r2SCAN predicts that a (01-18) slab of Ir3Al4 (R-3m) has a surface energy γ of 1.93 J/m².
QSGW with the vertex gives BiScO4 (P2/c) a vertex-corrected QSGW band gap of 3.31 eV and a minimum direct band gap from QSGW with vertex corrections of 3.34 eV.
r2SCAN+rVV10 gives a (110) slab of MgCl6 (C2/m) a surface energy γ of 0.24 J/m².
r2SCAN gives Tb4Ag4Al8H (P2) (no spin) a ΔHf of -0.41 eV atom⁻¹.
r2SCAN predicts that a (102) slab of ZnTaO3 (P-1) has a VBM depth below vacuum of 5.89 eV.
r2SCAN+U gives the (100) surface of Sr15CaCo8Nb8O48 (Cm) (no spin) a surface energy γ of 1.39 J/m².
HSE06 predicts that alpha-TeO2 has a computed Eg of 4.21 eV. As measured, it has an optical gap of 3.75 eV (α).
r2SCAN predicts that a (110) slab of ScZr3Sb2 (P4mm) has a work function φ of 3.55 eV.
r2SCAN+rVV10 predicts that K2SeO4 (Pnma) has a density of 3.20 g cm⁻³, an energy above the convex hull of competing phases of -146 meV atom⁻¹ and a cohesion energy of 3.87 eV atom⁻¹. Experiment gives it a density of 3.066 g/cm³.
r2SCAN predicts that a (101) slab of CrCd4In7Sn4As16 (I-4) has a surface energy γ of 0.64 J/m².
r2SCAN predicts that a neutral V_Ga center in MgPt2Ga2 (P-3m1) has a vacancy-induced change in total magnetic moment of 0.00 Bohr magnetons.
r2SCAN gives a (001) slab of D8m Cr5Si3 a surface energy γ of 1.84 J/m².
r2SCAN predicts that a (100) slab of rock-salt TaC (Fm-3m) has a surface energy γ of 1.68 J/m². In the lab, TaC (phase not stated) shows a mean surface energy of 1.29 J/m² (1373 K).
r2SCAN gives La4FeSi5O18 (Pm) a ΔHf of -3.13 eV atom⁻¹.
the study of a defect (r2SCAN, against HSE06's band edges) gives a Li_i center in CuHg2AlS4 (I-4) an energy of formation of the defect with the Fermi energy at the gap centre, in the growth limit that favours it of 0.53 eV and an interstitial E_f at EF = Eg/2 (elemental chemical potential) of -1.63 eV.
optB86b-vdW predicts that Y4PtSe3 (Cmcm) has a ΔHf of -1.71 eV atom⁻¹.
HSE06 gives KBiTe2 (R-3m) a computed smallest direct gap of 1.89 eV.
revTPSS gives Y5Ge4 (Pnma) a volume per atom of 23.7 A^3/atom. In the lab, Y5Ge4 (Pnma) shows a volume of 24.04 Å³/atom (298 K, diffraction).
r2SCAN+rVV10 predicts that Sn3Se3S (P21/m) has a bulk modulus B of 34 GPa.
PBEsol gives Sc3SiN2 (P63/mmc) a density of 3.92 g cm⁻³, an energy above the convex hull of competing phases of 66 meV atom⁻¹ and a density of states at the Fermi level of 0.19 per eV per atom.
r2SCAN+rVV10 gives ZnInAsTe (Pmn21) a computed Eg of 0.84 eV.
r2SCAN, with the LDA for the positron predicts that In3AsSe3 (R3m) has a defect-free positron lifetime τ_bulk of 248 ps.
r2SCAN+rVV10 predicts that NaGaTe2 (I4/mcm) has a shear modulus of elasticity of 10 GPa and an E of 28 GPa.
the study of a defect in HSE06 (with r2SCAN+rVV10's lattice and size correction) gives a Ta_In center in ordered In0.25Ga0.75Sb (P-43m) a depth of the defect donor level from the conduction band edge (HSE06 hybrid functional) of 0.43 eV and a depth of the deepest CTL from the closest band edge (HSE06 hybrid functional) of 0.09 eV.